Benchmark for C5H6N2O2S (P-1)

Volume: expt.: 10.35 Å³/atom (123 K, diffraction); 10.03 Å³/atom (100 K, diffraction) | calculated: r²SCAN+rVV10 9.63 Å³/atom